Calculated properties

At the PET-OMAD-S (machine-learned potential) level, VPt4 (space group I4/m) shows an E_form of -0.40 eV/atom.

At the r2SCAN+rVV10 level, Rh substituting for Au in TiAu2 (space group I4/mmm) (1 in 18) (remark: doubtful: it includes the strain energy of another functional's geometry) shows a ΔE_sub of -0.70 eV.

According to DFT (PBEsol), a neutral Sb vacancy (next to 3 Al and 1 Ga) in Ga2AlSb3 (space group P63mc) (36-atom cell) (remark: doubtful) has a net spin magnetic moment per cell of 0.359 μ_B and a maximum local spin moment of 0.035 μ_B.

According to OFR2, the neutral O interstitial (O_i) in BaCaLa2Rh (space group P4/mmm) (30-atom cell) has a DOS near EF (about ±0.4 eV) of 1.024 states/eV per atom.

According to r2SCAN+rVV10, a neutral Ir-on-Al antisite defect (Ir_Al) in VIrCoAl (space group F-43m) (32-atom cell) (remark: doubtful: the average over energy may be far from the value at the Fermi level itself, and can even change the other way) has a near-EF spin polarization of 54.72 %.

According to r2SCAN meta-GGA, a film with its surfaces parallel to the (001) planes of CaPdIn2 (about 8 Å thick, with Cd for the outermost In) has a DOS near EF (about ±0.2 eV) of 0.438 states/eV per atom.

According to DFT (PBEsol), Ti4W (space group P21/m) (remark: without LO-TO splitting) has a top zone-centre optical mode of 269 cm⁻¹.

At the PBEsol+U level, perovskite MnTiO3 (remark: not the ground state) shows a maximum local spin moment of 4.562 μ_B. When MnTiO3 (R-3) is measured, the ordered moment is 4.55 μB (for Mn, at 4.2 K, by neutron diffraction).

At the HSE06 hybrid DFT level, a neutral Nb interstitial (Nb_i) in Nb3SnS6 (space group P6322) (40-atom cell) shows a DOS near EF (about ±0.4 eV) of 0.251 states/eV per atom.

According to DFT (PBEsol), TiMoVO6 (space group P42nm) has a volume per atom of 10.2 Å³/atom.

At the optB88-vdW level, W replacing Bi (W_Bi) (site 1 of 2) in InBi4Te7 (space group P-3m1) (25% W) shows a DOS near EF (about ±0.4 eV) of 0.494 states/eV per atom.

At the optPBE-vdW level, MgSnPAs (space group Cc) shows a calculated minimum direct band gap of 0.920 eV.

At the PET-OMat-S (machine-learned potential) level, the neutral H interstitial (H_i) in Hf4NbCN4 (space group R3m) (30-atom cell, from the pure elements) shows a formation energy of 1.36 eV.

At the r2SCAN meta-GGA level, the (010) monoclinic FeAsO4 surface (12.2 Å film) (remark: not the ground state) shows a maximum local spin moment of 3.965 μ_B.

At the DFT (PBEsol) level, the (001) ScAgSe2 surface (space group P212121) (19.6 Å film) shows a surface energy per unit area of 0.48 J/m².

At the r2SCAN meta-GGA level, a neutral F monovacancy (V_F) in Cs2HfF4Cl2 (space group C2/m) (36-atom cell) shows a net spin magnetic moment per cell of 1 μ_B.

According to HSE06 hybrid DFT, As replacing Se (As_Se) in a sheet of Th2S2SeH2 (1 in 4) has a calculated largest energy gap near the Fermi level of 2.564 eV, a calculated energy of the lowest unoccupied state relative to the highest occupied state of 0.665 eV, a net spin magnetic moment per cell of 1 μ_B and a maximum local spin moment of 0.240 μ_B.

According to r2SCAN+D3(BJ), C replacing Se (C_Se) (site 2 of 3) in Cu2CdSiSe4 (space group Pmn21) (1 in 16) has a maximum local spin moment of 0.017 μ_B.

According to r2SCAN meta-GGA, Fe replacing Al (Fe_Al) (site 3 of 6) in RuCu3Al6 (space group P3m1) (1 in 24) has a lattice parameter a of 4.123 angstrom, a cell length c of 10.07 angstrom, a ⟨d⟩ from the doped site to its 11 NNs of 2.693 angstrom and a change in cell volume per atom of -0.123 %.

According to PET-MAD-S 1.6 (machine-learned potential), Nb2SnPb3 (space group Fdd2) has a Voigt–Reuss–Hill shear modulus of 45.97 GPa, a VRH Young's modulus of 116.8 GPa, a max. Γ phonon freq. (computed cell) of 212.4 cm⁻¹, a ΔH_mix relative to NbSn2 (Fddd) and NbPb2 (Fddd) of 2.282 meV atom⁻¹, a ν_VRH of 0.270 and a vL (polycrystal) of 3.681 km/s.

According to r2SCAN meta-GGA, IrRh3 (space group I4/mmm) has a lattice parameter a of 3.808 angstrom, a cell length c of 7.624 angstrom, a density of 15.05 g/cm³, a ⟨dNN⟩ of 2.693 angstrom and a shortest interatomic distance of 2.693 angstrom.

At the DFT-LDA level, the (001) surface of WSi2O6 (space group C2/c) (4.8 Å film) (remark: doubtful: it includes the strain energy of another functional's geometry) shows a surface energy per unit area of 1.76 J/m².

According to r2SCAN+rVV10, the (110) Mg4Sc5Ni surface (space group P4/mmm) (9.0 Å film) has a DOS near EF (about ±0.2 eV) of 1.034 states/eV per atom, a near-EF spin polarization of 19.45 % and a maximum local spin moment of 0.487 μ_B.

According to r2SCAN meta-GGA, BaPb3Ti2Nb2O12 (space group I4mm) has an E_form of -2.65 eV/atom.